{"compound": "hexagonal tantalum(IV) sulfide", "space_group": "P6_3/mmc", "method": "r²SCAN", "G [GPa]": 25, "tensile modulus [GPa]": 61}
{"compound": "Sc4HfN5", "space_group": "I4/m", "method": "r²SCAN", "net magnetization [μB/atom]": 0.0}
{"compound": "Bi5Ti2Ta15Nb2O54", "space_group": "P1", "method": "r2SCANh", "density [g/cc]": 8.36, "ΔE vs. competing phases [meV atom⁻¹]": 49}
{"compound": "monoclinic ordered OsGa0.5Al1.5", "space_group": "C2", "method": "r2SCAN+rVV10", "density [g/cc]": 10.66, "ΔE vs. competing phases [meV atom⁻¹]": 15, "cohesive energy Ec [eV atom⁻¹]": 5.75}
{"compound": "monoclinic Lu14Si14O47", "space_group": "Cm", "system": "compare: mixture", "method": "RPBE", "volume calculated with the RPBE functional [Å^3/atom]": 13.46, "RPBE enthalpy of formation ΔHf at 0 K [eV atom⁻¹]": -2.957}
{"compound": "tetragonal MgCdHfO4", "space_group": "P4_122", "method": "r2SCAN+rVV10", "G [GPa]": 51, "tensile modulus [GPa]": 137}
{"compound": "tetragonal NiPd4 (1 3 0)", "space_group": "I4/m", "method": "r²SCAN", "workfunction [eV]": 4.6}
{"compound": "orthorhombic NaCuAl2S4", "space_group": "Pmn2_1", "method": "r²SCAN", "density [g/cc]": 2.72, "ΔE vs. competing phases [meV atom⁻¹]": 52, "cohesive energy Ec [eV atom⁻¹]": 4.14}
{"compound": "trigonal Ga4Al2SbAs5", "space_group": "P3m1", "method": "r2SCAN+rVV10", "average volume per atom [Å^3/atom]": 24}
{"compound": "Ni11Mn2O13", "space_group": "P-1", "method": "r2SCAN+U", "heat of formation [eV atom⁻¹]": -1.3}
{"compound": "monoclinic SrSnSe2", "space_group": "C2/m", "method": "r2SCAN+rVV10", "net magnetization [μB/atom]": 0.0}
{"compound": "cubic Pd3AlTaSe4", "space_group": "P-43m", "method": "HSE06", "calculated electronic band gap [eV]": 0.5}
{"compound": "orthorhombic Co3GeAs2 (0 1 1)", "space_group": "Pnma", "system": "slab: large", "method": "r²SCAN", "meta-GGA (r2SCAN) adsorption energy for *H [eV]": -0.36, "meta-GGA (r2SCAN) adsorption energy for *S [eV]": -1.18, "difference in adsorption energies (H minus S) at the r²SCAN level [eV]": 0.83}
{"compound": "BaCuAl", "space_group": "P213", "system": "(201) surface", "method": "r²SCAN", "workfunction [eV]": 2.9}
{"compound": "rhombohedral Sc3TiTa4C8", "space_group": "R-3m", "method": "r²SCAN", "bulk elastic modulus [GPa]": 257}
{"compound": "orthorhombic BaSrSiO4", "space_group": "P2_12_12_1", "method": "HSE06", "calculated minimum direct band gap [eV]": 6.63}
{"compound": "orthorhombic Ba2CuO3", "space_group": "Immm", "method": "r2SCAN+rVV10", "heat of formation [eV atom⁻¹]": -2.3}
{"compound": "trigonal SrMg2Se3", "space_group": "P-3m1", "method": "DD-RSH-CAM with spin-orbit coupling", "calculated difference between the lowest direct and fundamental band gaps (E_dir − Eg) in DD-RSH-CAM [eV]": 0.13}
{"compound": "trigonal ditungsten trinitride", "space_group": "P-31m", "method": "r²SCAN", "heat of formation [eV atom⁻¹]": -0.2}
{"compound": "trigonal ordered Hf0.5Ti0.5WC2 (10-12)", "space_group": "P-3m1", "method": "r²SCAN", "surface energy σ [J/m2]": 2.7}
{"compound": "InGaN2", "space_group": "Pmc21", "system": "(120) surface", "method": "r2SCAN+rVV10", "surface energy σ [J/m2]": 1.9}
{"compound": "tetragonal Cu3AsS4", "method": "HSEsol", "calculated electronic band gap [eV]": 1.1, "observed": "band gap 1.2 eV"}
{"compound": "monoclinic Ca2Ge3O8", "space_group": "C2/m", "method": "a hybrid's calculation of manganese's light (HSE06 ΔSCF on r2SCAN+U's structure, scaled to measurement)", "luminescence energy of divalent manganese [eV]": 2.1}
{"compound": "hexagonal LiPa3O8", "space_group": "P-6", "method": "r²SCAN", "calculated minimum direct band gap [eV]": 3.33}
{"compound": "monoclinic Ag2Te3O8", "space_group": "P2_1/c", "method": "r²SCAN", "heat of formation [eV atom⁻¹]": -0.8}
{"compound": "monoclinic Bi3Sb2I2F13", "space_group": "Cc", "method": "G₀W₀@r2SCAN (with r2SCAN's spin-orbit coupling added)", "calculated lowest direct energy gap at the G0W0 level including spin–orbit interaction [eV]": 4.01, "calculated Eg,dir − Eg (G0W0+SOC) [eV]": 0.40}
{"compound": "hexagonal Nb4GaC3", "space_group": "P6_3/mmc", "method": "r²SCAN", "heat of formation [eV atom⁻¹]": -0.7}
{"compound": "monoclinic bismuth orthoborate", "space_group": "P2_1/c", "method": "r²SCAN", "average volume per atom [Å^3/atom]": 13, "observed": "volume 13.07 Å³/atom (diffraction)"}
{"compound": "monoclinic zinc pyroarsenate", "space_group": "C2/c", "method": "r²SCAN", "bulk elastic modulus [GPa]": 72}
{"compound": "hexagonal YZrRe3Os (0001)", "space_group": "P6_3mc", "method": "r²SCAN", "surface energy σ [J/m2]": 2.6}
{"compound": "tetragonal ordered Mg0.5Zn0.5O", "space_group": "I4_1/amd", "method": "DD-RSH-CAM with spin-orbit coupling", "calculated difference between the lowest direct and fundamental band gaps (E_dir − Eg) in DD-RSH-CAM [eV]": 0.85}
{"compound": "tetragonal LiCu2TaSe4", "space_group": "P-42m", "system": "Hf incorporated on the Ta sublattice (Hf_Ta)", "method": "the study of a defect (r2SCAN, against HSE06's band edges)", "defect formation energy for a midgap Fermi level, minimized over the allowed atomic chemical potentials [eV]": 1.13}